First-principles data

cubic MnTa₂W [Fm3̄m], (110) slab, t_film = 8.8 Å; hybrid DFT (HSE06); density of electronic states g(E) within roughly 0.2 eV on either side of the Fermi level 0.578 states/eV per atom; spin polarization near E_F -24.34 %; maximum atom-resolved spin moment 3.838 μ_B
rhombohedral BiSn₂Zn [R3m]; TASK; calculated band gap 0.00 eV
orthorhombic HK₃OS₄W [Pmn2₁], tungsten-site vanadium, 1/4 substitution; DFT (r2SCAN); a 9.608 angstrom; b-axis length 6.408 angstrom; c-axis lattice parameter 8.100 angstrom; mean dopant–nearest-neighbour distance 1.636 angstrom; volume change per atom -0.605 %
CsSnSb [P3m1], Te substituting for Sb, 1 in 9; PBE0; maximum atom-resolved spin moment 0.112 μ_B
tetragonal In₂SbTi₅ [I4/mmm], neutral titanium vacancy defect (next to 4 Sb and 8 Ti), 32-atom cell, chemical potentials of the pure elements; DFT (r2SCAN); E_form 1.71 eV
tetragonal Ge₂InMgPd₈Pt₂ [I4/mmm]; DFT-PBEsol; atomic volume 15.7 Å³/atom
rhombohedral BaCu₂In [R3̄m]; DFT (r2SCAN); density of electronic states g(E) within roughly 0.2 eV on either side of the Fermi level 0.537 states/eV per atom; mean Fermi speed 5.543 10⁵ m/s
cubic AgBiCl₆Fr₂ [Fm3̄m], neutral francium vacancy defect, 30-atom cell, chemical potentials of the pure elements; hybrid DFT (HSE06) (remark: doubtful: it includes the strain energy of another functional's geometry); E_form 4.83 eV
monoclinic S₇Y₅ [C2/m], sulfur-site phosphorus (site 2 of 4), 1/21 substitution; DFT (r2SCAN); a 12.82 angstrom; b-axis length 3.826 angstrom; c-axis lattice parameter 11.65 angstrom; mean distance between the dopant and its 4 nearest neighbours 2.679 angstrom; volume change per atom 0.619 %
LaGa6 [P4/nbm], (101) surface, 7.1 Å film; DFT-PBEsol; work function 4.17 eV
TiMo2Ga2 [P4/mbm], (100) surface, 13.3 Å film; DFT (r2SCAN); density of electronic states g(E) within roughly 0.2 eV on either side of the Fermi level 0.678 states/eV per atom
tetragonal Ga₅RuSc [P4/mmm], neutral oxygen in an interstitial position, 28-site supercell; mBEEF; density of electronic states g(E) within roughly 0.4 eV on either side of the Fermi level 0.347 states/eV per atom
PbGe4O9 [C2], neutral Ge vacancy (site 1 of 3), 28-atom cell, from the pure elements; DFT (r2SCAN) (remark: doubtful); E_form 12.18 eV
Zr3InC [C2/m], (100) surface, 9.7 Å film; DFT (LDA); work function 4.03 eV
rhombohedral S₄TaW [R3m], sulfur-site phosphorus (site 4 of 4), 1/16 substitution; HSE06+D3(BJ) (remark: doubtful: it includes the strain energy of another functional's geometry); energy of substitution 2.39 eV
IrIn3 [Pnma], (110) surface, 11.1 Å film; hybrid DFT (HSE06); calculated band gap 0.00 eV; vs experiment: bulk IrIn3 (P42/mnm): band gap = 0 eV (metallic, no gap)
orthorhombic AlFeMn₂Nb₂ [Cmcm]; DFT (r2SCAN); atomic volume 14.0 Å³/atom
tetragonal Al₄Ni₅Sc [P4/mmm], (110) slab, t_film = 8.2 Å; DFT-PBEsol; density of electronic states g(E) within roughly 0.2 eV on either side of the Fermi level 0.545 states/eV per atom
orthorhombic GaLa₂Te [Cmcm], (001) slab, t_film = 17.4 Å; DFT-PBEsol; work function 2.87 eV
orthorhombic Br₂LuS₂Sc [Pmm2]; rVV10; calculated minimum direct band gap 2.107 eV
triclinic Ca₃Cu₈Ga₃ [P1̄], neutral gallium-on-copper antisite (next to 3 Ca, 3 Cu and 4 Ga), 28-site supercell; hybrid DFT (HSE06); density of electronic states g(E) within roughly 0.4 eV on either side of the Fermi level 0.327 states/eV per atom
monoclinic Ba₂Li₂S₅Zr [C2/m], lithium-site nickel, 1/6 substitution; DFT-PBEsol; M_tot per cell 1 μ_B; maximum atom-resolved spin moment 0.683 μ_B
tetragonal Cd₃Se₄Sn [I4̄2m], tin-site thallium, 1/4 substitution; DFT-PBEsol; energy of substitution 0.03 eV
BaAuIn3 [I4mm], neutral Au-on-In antisite (5-fold site), 25-atom cell; DFT (r2SCAN); mean radial displacement of the defect's first coordination shell (positive outward) -0.048 angstrom; max. displacement of host atoms 0.084 angstrom